Simulation summary

Task: estimate the PBEsol result for SbS2 [C2/c].
Answer: volume per atom 23.2 Å3/atom

Task: estimate the MACE-MPA-0 (machine-learned potential) result for monoclinic palladium diphosphide [No. 15].
Answer: volume per atom 17.1 Å3/atom

Experimentally, CdSe (P63mc) has a volume of 28.05 Å³/atom (diffraction).
Task: estimate the PBE+D3(BJ) result for wurtzite cadmium selenide [No. 186].
Answer: volume per atom 28.7 Å3/atom

Q: What does PBE give for Cd2AsCl [P3m1] (-1.2% biaxial strain in the (0001) plane)?
A: The volume per atom is 30.7 Å3/atom.

Q: What does PBE give for orthorhombic cobalt aluminide [No. 25] (-2.25% uniaxial strain along [001])?
A: The volume per atom is 12.2 Å3/atom.

Task: estimate the PBE+D3 result for CuAu-ordered GaP$_{0.5}$As$_{0.5}$ (-0.8% biaxial strain in the (001) plane).
Answer: volume per atom 21.8 Å3/atom

Q: What does PET-MAD-S 1.6 (machine-learned potential) give for cubic SnAuCdLi [No. 216]?
A: The volume per atom is 19.0 Å3/atom.

Task: estimate the PBE result for orthorhombic RuSnSe$_{4}$ [No. 65].
Answer: volume per atom 24.7 Å3/atom

Task: estimate the revPBE+D3(BJ) result for orthorhombic AlAgOSe [No. 25] (at 2 GPa).
Answer: volume per atom 20.0 Å3/atom

Task: estimate the SevenNet-0 (machine-learned potential) result for monoclinic AlGa$_{3}$As$_{2}$Sb$_{2}$ [No. 8].
Answer: volume per atom 26.8 Å3/atom

In experiments on InSb (F-43m), the volume is 33.98 Å³/atom (diffraction).
Q: What does PBE give for wurtzite InSb [P63mc]?
A: The volume per atom is 36.5 Å3/atom.

Experimentally, Ta (P-421m) has a volume of 18.44 Å³/atom (295 K, diffraction).
Task: estimate the PBEsol result for Ta [Fm-3m].
Answer: volume per atom 18.2 Å3/atom

Task: estimate the EAM (force field) result for trigonal W$_{2}$TaTi [No. 164] (-1% uniaxial strain along [11-20]).
Answer: volume per atom 16.7 Å3/atom

Task: estimate the SevenNet-0 (machine-learned potential) result for cubic DyPbSrSbO$_{6}$ [No. 216].
Answer: volume per atom 14.8 Å3/atom

Experiment gives Nb2O5 (C2/c) a volume of 11.91 Å³/atom (diffraction).
Task: estimate the PBE result for Nb2O5 [P2/m].
Answer: volume per atom 14.0 Å3/atom

Task: estimate the GFN1-xTB (tight binding) result for orthorhombic ordered Si$_{0.5}$Ge$_{0.5}$ [No. 44].
Answer: volume per atom 23.1 Å3/atom

Experimentally, CdS (F-43m) at ambient pressure has a volume of 24.81 Å³/atom (diffraction).
Task: estimate the LDA result for zinc-blende cadmium sulphide (at 6 GPa).
Answer: volume per atom 22.1 Å3/atom

Q: What does PBEsol give for ZrTi3Si4 [P21/m]?
A: The volume per atom is 15.2 Å3/atom.

Q: What does PBE+U give for monoclinic Eu$_{3}$SrGe$_{6}$Si$_{2}$ [No. 5]?
A: The volume per atom is 25.2 Å3/atom.

Q: What does MACE-MPA-0 (machine-learned potential) give for hexagonal BiAg$_{2}$Au [No. 187]?
A: The volume per atom is 21.9 Å3/atom.

Task: estimate the PBEsol result for orthorhombic FeAsCl [No. 31].
Answer: volume per atom 15.7 Å3/atom

Task: estimate the PBEsol result for MgCdZn2O4 [P3m1] (+1.5% biaxial strain in the (0001) plane).
Answer: volume per atom 13.1 Å3/atom

Task: estimate the AM05 result for trigonal HfSiC$_{2}$ [No. 156] (+1% uniaxial strain along [0001]).
Answer: volume per atom 13.0 Å3/atom

Task: estimate the PBEsol result for TiSiC2 [R3m] (-2% biaxial strain in the (0001) plane).
Answer: volume per atom 11.3 Å3/atom